Q: What does HSE06 hybrid DFT give for Al2 Gd1 Zn2 (space group I4/mmm, tetragonal)?
A: The density of electronic states g(E) within roughly 0.2 eV on either side of the Fermi level is 0.209 states/eV per atom, the spin polarization near E$_F$ is -24.00 %, the Hill-averaged shear modulus G$_H$ is 53.07 GPa, the isotropic Young's modulus in the Voigt–Reuss–Hill (VRH) scheme is 130.9 GPa, the elastic stiffness c11 is 146.9 GPa and the elastic stiffness c12 is 34.64 GPa.

Task: estimate the N12-SX result for Al1 Mg6 Zn1 (space group Pm$\bar{3}$, cubic) (remark: doubtful).
Answer: density of electronic states g(E) within roughly 0.2 eV on either side of the Fermi level 0.259 states/eV per atom

Task: estimate the HSE06 hybrid DFT result for W2TiSi2C5 (space group R3m) (+1% uniaxial strain along [0001]).
Answer: average volume per atom 11.8 Å^3/atom

Q: What does PET-OMat-S (machine-learned potential) give for Rh1 Ta5 (space group P4/mmm, tetragonal) (-1% biaxial strain in the (001) plane)?
A: The lowest zone-centre optic mode frequency (negative when imaginary) is 68.30 cm⁻¹.

Q: What does GGA-PBEsol give for Cl6 K1 Re1 (space group R$\bar{3}$, rhombohedral)?
A: The density of electronic states g(E) within roughly 0.2 eV on either side of the Fermi level is 0.547 states/eV per atom, the spin polarization near E$_F$ is 99.97 %, the Hill-averaged shear modulus G$_H$ is 4.77 GPa, the isotropic Young's modulus in the Voigt–Reuss–Hill (VRH) scheme is 12.58 GPa, the elastic stiffness c11 is 14.47 GPa and the elastic stiffness c12 is 7.19 GPa.

Task: estimate the SevenNet-l3i5 (machine-learned potential) result for Mo2Si3C5 (space group R3m).
Answer: lowest zone-centre optic mode frequency (negative when imaginary) 60.84 cm⁻¹

Q: What does HSE06 hybrid DFT give for FeB-type HfSi?
A: The calculated E$_g$ is 0.00 eV.

Task: estimate the SOGGA11 result for Ge2 La1 Mg1 Pt1 (space group I$\bar{4}$m2, tetragonal).
Answer: average volume per atom 20.4 Å^3/atom

Task: estimate the EAM (force field) result for Co1 Ni2 (space group I4/mmm, tetragonal).
Answer: elastic stiffness c44 66.29 GPa, Poisson's ratio from the Hill-averaged bulk and shear moduli 0.317, isotropic aggregate V$_P$ 5.101 km/s, polycrystalline transverse sound velocity 2.639 km/s and Debye temperature from elastic constants 386.4 K

Task: estimate the GGA-PBEsol result for B5 N4 Sb1 (space group Imm2, orthorhombic).
Answer: average volume per atom 7.9 Å^3/atom

Q: What does DFT-LDA give for Nb1 S8 Sn3 (space group P$\bar{3}$m1, trigonal)?
A: The heat of formation is -0.61 eV per atom.

Q: What does GGA-PBEsol give for C3 Hf1 Si2 (space group Imm2, orthorhombic)?
A: The incompressibility is 190 GPa.

Q: What does GGA-PBEsol give for Bi1 Ca4 I1 S1 Se1 (space group I$\bar{4}$m2, tetragonal)?
A: The incompressibility is 41 GPa.

Task: estimate the rVV10 result for In1 Te1 (space group P$\bar{3}$m1, trigonal).
Answer: average volume per atom 37.0 Å^3/atom
Measurements on In1 Te1 (Fm-3m) find a volume of 29.22 Å³/atom (diffraction).

Task: estimate the HSE06 hybrid DFT result for Cd3 Hg1 S2 Se2 (space group R3m, rhombohedral).
Answer: calculated minimum direct energy gap 1.127 eV

Q: What does r2SCAN meta-GGA give for Hf2C (space group P-3m1) (on the lattice of Ta2C)?
A: The density of electronic states g(E) within roughly 0.2 eV on either side of the Fermi level is 0.486 states/eV per atom and the mean Fermi velocity ⟨v$_F$⟩ is 3.890 10⁵ m/s.

Task: estimate the HSE06 hybrid DFT result for Ba6 Ga1 In1 O10 (space group I$\bar{4}$2m, tetragonal).
Answer: density of electronic states g(E) within roughly 0.4 eV on either side of the Fermi level 0.782 states/eV per atom

Task: estimate the PET-MAD-S 1.6+D3(BJ) (machine-learned potential) result for As3 B1 Ga2 (space group I$\bar{4}$m2, tetragonal) (+3% biaxial strain in the (001) plane).
Answer: E$_{strained}$ − E$_{unstrained}$ 15.70 meV atom⁻¹ and ⟨σ$_∥$⟩ (tension positive) 4.176 GPa

Q: What does optB88-vdW give for Al4 Pd2 Zn1 (space group Cmmm, orthorhombic)?
A: The heat of formation is -0.51 eV per atom.

Task: estimate the SCAN+rVV10 result for Mo3 Ta1 Zr1 (space group Fmm2, orthorhombic).
Answer: density of electronic states g(E) within roughly 0.4 eV on either side of the Fermi level 0.785 states/eV per atom

Q: What does GGA-PBEsol give for Ge1 Ni3 Zr8 (space group P422, tetragonal)?
A: The elastic stiffness c33 is 148.9 GPa, the elastic stiffness c44 is 21.46 GPa, the Poisson's ratio from the Hill-averaged bulk and shear moduli is 0.428, the isotropic aggregate V$_P$ is 4.536 km/s, the polycrystalline transverse sound velocity is 1.609 km/s and the Debye temperature from elastic constants is 207.1 K.

Task: estimate the PBEsol0 result for Cl6 Ge1 Na2 Sn1 (space group R3, rhombohedral) (-1% uniaxial strain along [1-100]).
Answer: calculated E$_g$ 5.23 eV

Q: What does GW (G0W0@HSE06) give for Mg1 S2 Te1 Zn2 (space group P3m1, trigonal) (on the lattice of CdZn2S2Te)?
A: The calculated minimum direct energy gap is 1.923 eV.

Task: estimate the GGA-PBEsol result for Co1 Fe1 Si1 Ta1 (space group F$\bar{4}$3m, cubic).
Answer: total magnetic moment per atom 0.50 μ_B/atom